Simulation summary

Formula & Symmetry & Method & Theoretical E$_{gap}$ [eV] & experimental value \\
\hline
SrLaMnO$_{4}$ & Cmmm & r2SCAN+U+rVV10 & 0.00 & - \\
BaFeO$_{2}$ & Cmcm & r2SCAN+U & 2.06 & - \\
MgMnCl$_{4}$ & P2/m & r2SCAN+U & 4.23 & - \\
K2Be2Ir2O9 & P-3m1 & r2SCAN & 0.31 & - \\
vanadium borate & Pnma & PBE & 0.00 & - \\
MgH(BH$_{4}$) & I2$_{1}$2$_{1}$2$_{1}$ & DD-RSH-CAM & 7.44 & - \\
RbMgAs & P4/nmm & HSE06 & 1.78 & - \\
Ga4SeS5 & P1 & r2SCAN+rVV10 & 2.10 & - \\
Na$_{2}$PdP$_{2}$ & P2$_{1}$/c & HSE06 & 0.60 & - \\
RbGaCr2O8 & C2/m & HSE06 & 3.76 & - \\
RbK5O3 & R-3m & HSE06 & 1.94 & - \\
USbTe & P4/nmm & r2SCAN & 0.00 & band gap 0 eV (a metal, no gap) \\